DFT results

Within r²SCAN, Sn3C2Si in Cm is found to have a ρ of 5.805 g/cm^3, a mean nearest-neighbour distance of 2.057 Å, a lattice parameter a of 13.08 Å, a length of lattice vector b of 2.748 Å, a c-axis lattice parameter of 7.568 Å and a β angle of the conventional unit cell of 120.8 deg. Within SevenNet-0 (machine-learned potential), Cu₄SnSiO₈ in P2/m, monoclinic is found to have an average volume per atom of 11.2 Å^3/atom. MnAuNiIn in P-43m was studied in GGA-PBEsol, where its total magnetic moment per atom equals 0.99 μ_B/atom. Mo₄S₃Se₄Te in Cm, monoclinic (-0.8% uniaxial strain along [010]) was studied in r2SCAN+D3(BJ), where its calculated direct gap E_g,dir equals 1.178 eV. In experiments on AlP (F-43m), the bulk modulus is 95 GPa. 2H-aluminum monophosphide was studied in GFN1-xTB (tight binding), where its bulk modulus equals 69 GPa. As measured, CsAgO (I4/mmm) at ambient pressure has a volume of 26.96 Å³/atom (diffraction). Within PBE+D3(BJ), CsAgO in I4/mmm (at 2 GPa) is found to have an average volume per atom of 25.0 Å^3/atom. Within SCAN, Hf₂ZrCN₂ in Pm, monoclinic is found to have an average volume per atom of 11.9 Å^3/atom. Within PET-OMat-S (machine-learned potential), fcc cobalt metal (-1.5% uniaxial strain along [110]) is found to have an energy relative to the unstrained structure of 2.085 meV per atom and a uniaxial stress (+ tensile, − compressive) of -4.185 GPa. Within GGA-PBE, Li₂HfWO₆ in R3, rhombohedral (+4.5% shear strain between [0001] and [1-100]) is found to have a mean nearest-neighbour distance of 1.949 Å, a d_min(O–first shell) of 1.867 Å and a maximum first-shell O–neighbour separation r_max of 2.441 Å. MgCd2ZnO4 in Amm2 (-1.2% biaxial strain in the (001) plane) was studied in GGA-PBEsol, where its maximum first-shell O–neighbour separation r_max equals 2.192 Å and its out-of-plane strain normal to (001) equals 1.815 %. Within GGA-PBE, Pt₅RuGe₂Si in Pm, monoclinic is found to have a DOS within ~0.2 eV of E_F of 0.544 states/eV per atom. Sr₂PtO₂S₂ in Imm2, orthorhombic was studied in WC (remark: doubtful: it includes the strain energy of another functional's geometry), where its formation energy equals -1.48 eV/atom. InAl2PAs2 in Cm was studied in PET-OMat-S (machine-learned potential), where its average volume per atom equals 24.3 Å^3/atom. A sheet of moly disulfide was studied in LDA (remark: without LO-TO splitting), where its highest phonon wavenumber at q = 0 (without LO–TO splitting) equals 478 cm⁻¹. GaAl₂As₃ in P3m1, trigonal (-1.6% uniaxial strain along [1-100]) was studied in LDA, where its average volume per atom equals 22.2 Å^3/atom. Within PET-OMat-S (machine-learned potential), iron monoselenide in P6₃/mmc, hexagonal (on the lattice of MnSe) (remark: without LO-TO splitting) is found to have a highest phonon wavenumber at q = 0 (without LO–TO splitting) of 150 cm⁻¹.